At the r²SCAN+D3(BJ) level, Hf$_2$ZrSe$_4$Te$_2$ (space group #8) (under 4 GPa pressure) shows a lattice constant a of 19.48 Å, a unit-cell edge length b of 3.743 Å, a c of 6.088 Å, a crystallographic density D$_x$ of 7.624 g/cm^3, a mean nearest-neighbour distance of 2.678 Å and a shortest Te–X distance (X in the first shell) of 2.830 Å. Experimentally, C22H14 (P-1) has a = 6.256, b = 7.813, c = 14.615 Å (powder, 295 K, energy-dispersive XRD, on the paper's own axes). According to HSE06+D3, C22H14 (space group P-1) (at 2 GPa) (remark: doubtful: two programs disagree under rVV10) has a lattice constant a of 6.008 Å.